Calculated properties

* triclinic C50H60N4S2 in P-1, at 2 GPa: r²SCAN+D3(BJ) atomic volume 8.0 Å³ per atom; vs experiment: C50H60N4S2 (P-1) at ambient pressure: volume 9.71 Å³/atom (293 K, diffraction)
* hexagonal Co6 Ge6 Ti1 in P6/mmm, -2% uniaxial strain along [11-20]: r2SCAN electronic density of states near the Fermi level (within about 0.4 eV) 0.650 states/eV per atom, energy difference ΔE with respect to the unstrained lattice 4.759 meV per atom, uniaxial stress (+ tensile, − compressive) -5.831 GPa
* trigonal Hf2 S7 Se3 Zr3 in P3m1: r²SCAN+D3(BJ) directional harmonic mean hole mass ⟨1/mh*⟩⁻¹ 0.278 mₑ
* triclinic C10H8Br2Cl2N2Pd in P-1: rVV10 unit-cell parameter a 5.279 Å, b lattice parameter 7.105 Å, lattice parameter c 9.494 Å, density ρ 2.392 g/cc, mean distance to the closest neighbouring atom 1.338 Å; vs experiment: a = 5.465, b = 6.96, c = 9.592 Å (150 K, X-ray diffraction, on the paper's own axes)